With GGA-PBEsol, we obtain for BaSrTa4O12 (barium strontium tantalum oxide) [P2/m, no. 10] a volume per atom of 13.5 Å³ per atom.

With GGA-PBEsol, we obtain for tetragonal SiS2 [I-42d] a volume per atom of 21.7 Å³ per atom. Experimentally, it has a volume of 21.34 Å³/atom (diffraction).

Calculations on ZrAu6Al intermetallic [P4/mmm, no. 123] with GGA-PBEsol yield a volume per atom of 17.3 Å³ per atom.

Calculations on HfCl2IBr [Pc] with r²SCAN+D3(BJ) yield a volume per atom of 33.1 Å³ per atom.